Calculated properties

| Compound | Space group | Method | Volume [Å^3/atom] | expt. |
|---|---|---|---|---|
| BaV2O5(SeO3) | Pnma | BLYP | 15.8 | volume = 14.02 Å³/atom (296 K, diffraction) |
| fluorite-type CoSi2 | Fm-3m | MS2 | 12.6 | volume = 12.87 Å³/atom (diffraction) |
| CsErZnTe3 | Cmcm | r2SCAN+D4 | 35.7 | volume = 35.01 Å³/atom (153 K, diffraction) |
| CuAu-I-type MnPt | - | r2SCAN+rVV10 | 14.5 | volume = 14.66 Å³/atom (diffraction) |
| delafossite LaCuO2 | - | DFT (LDA) | 17.2 | volume = 18.10 Å³/atom (diffraction) |
| CuAl2O4 | Fd-3m | DFT-PBEsol | 9.4 | volume = 9.40 Å³/atom (diffraction) |
| chalcopyrite CdGeAs2 | - | vdW-DF3-opt2 | 25.6 | - |
| Cu2MnIn | Fm-3m | PET-OMat (a learned potential that was trained on PBE), at its own relaxed structure and not DFT's | 14.8 | volume = 15.02 Å³/atom (diffraction) |
| CaF2 | Fm-3m | vdW-DF-cx | 13.4 | volume = 13.58 Å³/atom (diffraction) |
| Lu5Sn3 | P63/mcm | BLYP | 27.6 | - |
| Ag2CrO4 | Pnma | DFT-PBE | 14.5 | volume = 13.99 Å³/atom (diffraction) |
| BaAl4Se7 | Pc | optB86b-vdW | 26.3 | volume = 25.32 Å³/atom (93 K, diffraction) |
| orthorhombic Sb2Se3 | Pnma | DFT (LDA) | 25.6 | volume = 27.09 Å³/atom (diffraction) |
| CoB | Pnma | DFT-r2SCAN | 7.6 | volume = 7.86 Å³/atom (diffraction) |
| Cs2Ba3(P2O7)2 | P212121 | optB86b-vdW | 17.5 | volume = 17.60 Å³/atom (296 K, diffraction) |
| YGa | Cmcm | PET-OMATPES (a learned potential that was trained on r2SCAN), at its own relaxed structure and not DFT's | 23.9 | volume = 23.79 Å³/atom (diffraction) |
| LaNiO2 | P4/mmm | DFT-r2SCAN | 13.1 | - |
| stibnite Sb2S3 | Pnma | r2SCAN+rVV10 | 24.7 | volume = 24.37 Å³/atom (diffraction) |
| CeNi2Al3 | P6/mmm | HSEsol | 16.1 | - |
| RbAg2SbS4 | P3221 | vdW-DF-cx | 26.1 | volume = 26.49 Å³/atom (diffraction) |
| MnSO4 | Cmcm | optB86b-vdW | 12.0 | volume = 12.09 Å³/atom (diffraction) |
| Heusler Pd2TiSn | Fm-3m | optB86b-vdW | 16.5 | - |
| face-centered cubic Rh | - | PBE0 | 13.5 | volume = 13.75 Å³/atom (diffraction) |
| Cs2ZnGe3Se8 | P212121 | rVV10 | 30.6 | volume = 30.14 Å³/atom (293 K, diffraction) |
| AlB2-type TaB2 | P6/mmm | PET-MAD (a learned potential that was trained on r2SCAN), at its own relaxed structure and not DFT's | 9.1 | volume = 8.98 Å³/atom (diffraction) |
| K2CrO4 | Pnma | r2SCAN+D3 | 16.1 | volume = 16.84 Å³/atom (diffraction) |
| frankdicksonite (BaF2) | - | HSEsol | 19.2 | volume = 19.86 Å³/atom (diffraction) |
| MgFe2O4 | Imma | vdW-DF2 | 11.0 | MgFe2O4 (P4122): volume = 9.98 Å³/atom (diffraction) |
| cubic SrF2 | Fm-3m | BEEF-vdW | 17.3 | volume = 16.26 Å³/atom (diffraction) |
| FeB-type MnB | Pnma | MACE-MPA-0 (a learned potential that was trained on PBE), at its own relaxed structure and not DFT's | 8.0 | volume = 8.58 Å³/atom (diffraction) |
| Tl2TeBr6 | P4/mnc | DFT-PBEsol | 32.0 | volume = 33.10 Å³/atom (diffraction) |
| TaCl4 | C2/m | SCAN | 25.4 | volume = 24.57 Å³/atom (diffraction) |